Task: estimate the DFT-PBE result for Ru₆MoTi (#187).
Answer: DOS within ~0.2 eV of E_F 1.303 states/eV per atom

Task: estimate the DFT (LDA) result for Sn3Pb3Si2 (P3m1).
Answer: DOS within ~0.2 eV of E_F 0.149 states/eV per atom

Q: What does DFT-PBE give for fcc titanium?
A: The DOS within ~0.2 eV of E_F is 1.729 states/eV per atom, the average Fermi velocity is 3.366 10⁵ m/s, the polycrystalline shear modulus in the Voigt-Reuss-Hill approximation is 37.05 GPa, the VRH-averaged elastic modulus E is 99.68 GPa, the elastic tensor component C11 is 132.1 GPa and the elastic tensor component C12 is 95.07 GPa.
In the lab, Ti (P63/mmc) shows a Young's modulus of 110 GPa (approximate). In the lab, Ti (phase not stated) shows a shear modulus of 44 GPa (listed as C44 of isotropic polycrystal).

Q: What does WC give for Sc2V2PtCu (P4/mmm) (at 12 GPa)?
A: The DOS within ~0.2 eV of E_F is 0.869 states/eV per atom.

Task: estimate the DFT-r2SCAN result for PdPtGeSi (#6) (uniaxially strained by +2.4% along [100]).
Answer: DOS within ~0.2 eV of E_F 0.265 states/eV per atom, E_strained − E_unstrained 3.978 meV per atom and tension-positive uniaxial stress 3.479 GPa

Task: estimate the MS2 result for Co₆WTa (#187) (uniaxial ε_[0001] = -3%, ε_⊥ = 0).
Answer: DOS within ~0.2 eV of E_F 0.798 states/eV per atom

Q: What does DFT-PBE give for MoHfN₂ (#164) (under biaxial strain of +1.6% in the (101̄0) plane, other dimensions fixed) (remark: doubtful: the k-mesh, or the interpolation on it, may be too coarse)?
A: The DOS within ~0.2 eV of E_F is 0.288 states/eV per atom and the average Fermi velocity is 3.317 10⁵ m/s.

Q: What does DFT (LDA) give for SnGe (P63/mmc)?
A: The DOS within ~0.2 eV of E_F is 0.513 states/eV per atom and the average Fermi velocity is 10.91 10⁵ m/s.

Task: estimate the DFT (LDA) result for a 2D slab of SnZrSe₄ (fixed ZrSnS₄ cell).
Answer: DOS within ~0.2 eV of E_F 0.205 states/eV per atom

Q: What does DFT-PBEsol give for fcc palladium?
A: The DOS within ~0.2 eV of E_F is 2.115 states/eV per atom, the average Fermi velocity is 2.982 10⁵ m/s, the polycrystalline shear modulus in the Voigt-Reuss-Hill approximation is 54.04 GPa, the VRH-averaged elastic modulus E is 149.1 GPa, the elastic tensor component C11 is 247.2 GPa and the elastic tensor component C12 is 184.2 GPa.
When it is measured, the shear modulus is 50 GPa (fcc, 298 K, annealed), the Young's modulus is 112 GPa, the C11 is 226.51 GPa (single crystal, 220 K) and the C12 is 176.1 GPa (0 K, low-temperature limit).

Q: What does DFT-PBE give for NbReS2Se2 (R3m) (remark: doubtful: the average over energy may be far from the value at the Fermi level itself, and can even change the other way)?
A: The DOS within ~0.2 eV of E_F is 0.677 states/eV per atom.

Q: What does WC give for SnCd₄Se₅ (#139)?
A: The DOS within ~0.2 eV of E_F is 0.145 states/eV per atom.

Task: estimate the DFT-r2SCAN result for NiPt₂Co (#156).
Answer: DOS within ~0.2 eV of E_F 0.961 states/eV per atom, average Fermi velocity 3.701 10⁵ m/s, degree of spin polarisation around E_F -63.05 % and highest spin moment of any atom 2.111 μB

Q: What does DFT-PBE give for Al₂RhCo (#123) (fixed RuRhAl₂ cell)?
A: The DOS within ~0.2 eV of E_F is 0.403 states/eV per atom, the average Fermi velocity is 3.492 10⁵ m/s and the highest spin moment of any atom is 0.000 μB.

Q: What does AM05 give for beta-cobalt aluminide?
A: The DOS within ~0.2 eV of E_F is 0.407 states/eV per atom, the polycrystalline shear modulus in the Voigt-Reuss-Hill approximation is 122.0 GPa, the VRH-averaged elastic modulus E is 303.0 GPa, the elastic tensor component C11 is 307.0 GPa, the elastic tensor component C12 is 139.8 GPa and the elastic tensor component C44 is 157.2 GPa.
Measurements on it find a Young's modulus of 294 GPa (B2).

Task: estimate the r²SCAN+rVV10 result for ReTaSe₄ (#187) (2 GPa).
Answer: DOS within ~0.2 eV of E_F 0.716 states/eV per atom

Q: What does DFT-PBEsol give for bcc tantalum (6 GPa)?
A: The DOS within ~0.2 eV of E_F is 1.267 states/eV per atom, the average Fermi velocity is 6.332 10⁵ m/s and the melting temperature is 3288 K.
Experimentally, Ta (Im-3m) at ambient pressure has a melting point of 3290 K (CRC Handbook value).

Task: estimate the DFT-PBE result for VHfO₄ (#65) (uniaxially strained by -0.5% along [001]).
Answer: DOS within ~0.2 eV of E_F 0.524 states/eV per atom, degree of spin polarisation around E_F 100 %, highest spin moment of any atom 1.029 μB, E_strained − E_unstrained 0.345 meV per atom and tension-positive uniaxial stress -1.423 GPa

Task: estimate the DFT-PBE result for zinc-blende niobium nitride.
Answer: DOS within ~0.2 eV of E_F 0.691 states/eV per atom, average Fermi velocity 3.755 10⁵ m/s and ΔE relative to the WC-type structure 421.4 meV per atom

Q: What does LAK give for NiPtIr₂Si₄ (#6) (uniaxially strained by -1.2% along [100])?
A: The DOS within ~0.2 eV of E_F is 0.204 states/eV per atom, the E_strained − E_unstrained is 2.026 meV per atom and the tension-positive uniaxial stress is -3.854 GPa.

Task: estimate the DFT-r2SCAN result for Ti₃TaSi₄ (#47) (4.5 GPa).
Answer: DOS within ~0.2 eV of E_F 0.525 states/eV per atom

Task: estimate the r²SCAN+rVV10 result for Au3Zn (Pm-3m).
Answer: DOS within ~0.2 eV of E_F 0.300 states/eV per atom and average Fermi velocity 10.58 10⁵ m/s

Q: What does DFT-PBEsol give for Au2CoSn (C2/m) (at 0.5 GPa)?
A: The DOS within ~0.2 eV of E_F is 0.977 states/eV per atom, the average Fermi velocity is 2.779 10⁵ m/s, the degree of spin polarisation around E_F is -70.16 % and the highest spin moment of any atom is 1.715 μB.

Q: What does DFT-PBE give for face-centered cubic copper?
A: The DOS within ~0.2 eV of E_F is 0.305 states/eV per atom, the average Fermi velocity is 10.88 10⁵ m/s, the polycrystalline shear modulus in the Voigt-Reuss-Hill approximation is 49.79 GPa, the VRH-averaged elastic modulus E is 133.5 GPa, the elastic tensor component C11 is 173.4 GPa and the elastic tensor component C12 is 122.0 GPa.
Experimentally, it has a shear modulus of 46 GPa (99.90% pure), a Young's modulus of 129.8 GPa (isotropic), a C11 of 168.4 GPa (cubic, single crystal, 298 K) and a C12 of 121 GPa (fcc, single crystal, 298 K).

Task: estimate the DFT (LDA) result for a 2D slab of PtZrSe₃Te.
Answer: DOS within ~0.2 eV of E_F 0.266 states/eV per atom

Q: What does DFT (LDA) give for a 2D slab of nickel phosphorus trisulfide (+4.5% in-plane biaxial strain) (remark: doubtful)?
A: The DOS within ~0.2 eV of E_F is 0.664 states/eV per atom, the E_strained − E_unstrained is 42.70 meV per atom and the average in-plane stress (tensile positive) is 5.004 N/m.

Task: estimate the DFT-r2SCAN result for NiAl (#166) (under biaxial strain of +4.5% in the (0001) plane, other dimensions fixed).
Answer: DOS within ~0.2 eV of E_F 0.381 states/eV per atom, average Fermi velocity 6.742 10⁵ m/s, E_strained − E_unstrained 47.56 meV per atom and average of the two in-plane principal stresses (tension taken as positive) 12.66 GPa

Q: What does DFT-PBEsol give for CuSnPbBr6 (P312) (at 8 GPa)?
A: The DOS within ~0.2 eV of E_F is 0.206 states/eV per atom.

Q: What does DFT-PBEsol give for RhCo2 (C2/m) (-2% uniaxial strain along [010])?
A: The DOS within ~0.2 eV of E_F is 1.464 states/eV per atom, the degree of spin polarisation around E_F is -18.49 %, the highest spin moment of any atom is 1.701 μB, the E_strained − E_unstrained is 5.038 meV per atom and the tension-positive uniaxial stress is -7.096 GPa.

Task: estimate the DFT (LDA) result for 1T-titanium ditelluride (fixed ZrTe₂ cell).
Answer: DOS within ~0.2 eV of E_F 0.488 states/eV per atom and average Fermi velocity 3.719 10⁵ m/s

Task: estimate the DFT-r2SCAN result for RhCu2Al6 (C2/m) (+2% uniaxial strain along [100]) (remark: doubtful).
Answer: DOS within ~0.2 eV of E_F 0.254 states/eV per atom

Q: What does TPSS give for Ag3Cu3In2 (Pmm2)?
A: The DOS within ~0.2 eV of E_F is 0.296 states/eV per atom.